Calculated properties

When hafnium titanium nitride (Hf3Ti4N7) (#166) (+0.8% biaxial strain in the (0001) plane) is calculated with PET-MAD-S 1.6 (machine-learned potential), the atomic volume is 10.5 Å3/atom.

We ran DFT-r2SCAN on tantalum vanadium nitride (TaVN2) (#156) and found that its atomic volume is 11.4 Å3/atom.

When LiCdPtSn intermetallic (#216) is calculated with DFT-PBEsol, the atomic volume is 17.2 Å3/atom.

We ran DFT-PBEsol on ordered Ge0.5Si0.5O2 (#7) (+1% uniaxial strain along [010]) and found that its atomic volume is 15.4 Å3/atom.

When ordered Mg0.5Hg0.5Te (#123) is calculated with PET-MAD-S 1.6 (machine-learned potential), the atomic volume is 27.6 Å3/atom.

When In3Sc (Pm-3m) is measured, the volume is 22.18 Å³/atom (diffraction). When L12 In3Sc is calculated with SevenNet-0 (machine-learned potential), the atomic volume is 23.4 Å3/atom.

When sodium bismuth fluoride (#166) is calculated with DFT-r2SCAN, the atomic volume is 14.8 Å3/atom.

When hafnium titanium silicide (HfTi5Si6) (#47) (at 20 GPa) is calculated with DFT-PBEsol, the atomic volume is 13.1 Å3/atom.

We ran DFT-PBEsol on NaMgBi intermetallic (#129) and found that its atomic volume is 28.5 Å3/atom.

We ran DFT-PBEsol on aluminum tantalum sulfide (AlTaS4) (#65) (-2% uniaxial strain along [100]) and found that its atomic volume is 19.1 Å3/atom.

When Ti4AlSiC2 (Pm) (at 20 GPa) is calculated with DFT-PBE, the atomic volume is 12.1 Å3/atom.

When PtAu2 intermetallic (#139) is calculated with SevenNet-l3i5 (machine-learned potential), the atomic volume is 17.3 Å3/atom.

In experiments on SiC (F-43m), the volume is 10.35 Å³/atom (diffraction). We ran PET-OMAD-S+D3(BJ) (machine-learned potential) on 3C-SiC (F-43m) and found that its atomic volume is 10.2 Å3/atom.

We ran RPBE on ordered PbSe0.5Te0.5 (#156) and found that its atomic volume is 43.1 Å3/atom.

When CrFeCl4 (Cm) is calculated with rev-vdW-DF2, the atomic volume is 21.0 Å3/atom.

Experimentally, PbZrO3 (Pbam) has a volume of 14.27 Å³/atom (100 K, diffraction). When cubic PbZrO3 (Pm-3m) is calculated with DFT-PBE, the atomic volume is 14.7 Å3/atom.